| Compound | Space group | System | Method | Remark | Result | measured |
|---|---|---|---|---|---|---|
| TlMn8Sr8Na7H48 | Imm2, no. 44 | - | r²SCAN | - | calculated band gap 0.61 eV | - |
| Sr3ZnON2 | P4/mmm | - | r2SCAN+rVV10 | - | net moment 0.00 μB/atom | - |
| pyrochlore Nd2Ce2O7 | - | - | r²SCAN | - | bulk modulus 145 GPa | - |
| ZnBaGe | P63/mmc, no. 194 | - | r2SCAN+rVV10 | - | density 5.61 g/cm³; energy above competing phases -44 meV/atom; cohesive energy 3.26 eV/atom; states at Fermi level 0.17 per eV per atom | - |
| SnK3Te3 | P21/c, no. 14 | - | HSE | - | calculated band gap 2.02 eV | - |
| Zr2Fe3Ir | R-3m | - | r²SCAN | - | density 9.67 g/cm³; energy above competing phases -3 meV/atom; cohesive energy 5.85 eV/atom; states at Fermi level 0.68 per eV per atom | - |
| (110) WThSi2 surface | Pnma, no. 62 | - | r2SCAN+rVV10 | - | work function 3.79 eV | - |
| Ga2AsSe | P4/mmm | - | r2SCAN+rVV10 | - | calculated band gap 0.00 eV | - |
| Cr2B3 | Cmcm, no. 63 | - | r²SCAN | - | largest atomic moment 1.70 μB; magnetisation 0.00 T; size of the spin polarisation at Fermi level 0.00 % | - |
| Sc4Sr3O9 | R3, no. 146 | - | GGA-PBEsol | - | volume 13.5 Å³/atom | - |
| olivine lithium zinc chloride | - | neutral zinc vacancy, Zn-rich chemical potentials | r2SCAN+rVV10 | - | defect formation energy 5.44 eV | - |
| NdSI | R-3m | - | r2SCAN+rVV10 | 4f moments left out | net moment 0.00 μB/atom | - |
| (111) bismuth tungsten oxide surface | Aea2, no. 41 | - | r²SCAN | - | surface energy 0.67 J/m2 | - |
| (001) Al2Au2Na surface | P4/nmm, no. 129 | - | r²SCAN | - | surface energy 0.74 J/m2 | - |
| Nb7CuLi24O28 | P1, no. 1 | - | r²SCAN | - | density 3.71 g/cm³; energy above competing phases 109 meV/atom; cohesive energy 5.16 eV/atom | - |
| In4Cs2O7 | P-31m, no. 162 | - | r²SCAN | - | density 6.55 g/cm³; energy above competing phases 21 meV/atom; cohesive energy 4.11 eV/atom | - |
| K2ZnSe2 | Ibam | (130) surface | r2SCAN+rVV10 | - | surface energy 0.35 J/m2 | - |
| (100) orthorhombic perovskite VNdO3 surface | - | - | r²SCAN | - | surface energy 1.46 J/m2 | - |
| AlAg2BS4 | I-4, no. 82 | - | r²SCAN | no self-trapped carrier was found | hole self-trapping energy 0.00 eV | - |
| (001) Zr4HfN4 surface | I4/m, no. 87 | - | r²SCAN | on (001), next to Zr | barrier to splitting adsorbed CH4 in r2SCAN 1.15 eV; barrier to splitting gaseous CH4 in r2SCAN 1.015 eV; transition-state energy for splitting CH4 in r2SCAN 1.02 eV | - |
| face-centered cubic palladium | - | spin-unpolarized | r2SCAN+rVV10 | - | density 12.01 g/cm³; cohesive energy 4.43 eV/atom; states at Fermi level 2.274 per eV per atom | Pd (Fm-3m): density = 12 g/cm³ (at STP), cohesive energy = 376 kJ/mol, or 3.9 eV per atom (0 K) |
| YWN2 | P-1 | - | r2SCANh | - | volume 11.7 Å³/atom | - |
| InNd2Te | Fm-3m, no. 225 | - | r²SCAN | - | density 7.43 g/cm³; energy above competing phases 384 meV/atom; states at Fermi level 1.06 per eV per atom | - |
| GaCd2AgSe4 | Cm, no. 8 | - | HSE | - | calculated least direct gap 0.67 eV | GaCd2AgSe4 (Pmn21): band gap = 1.7 eV (293 K, optical absorption edge) |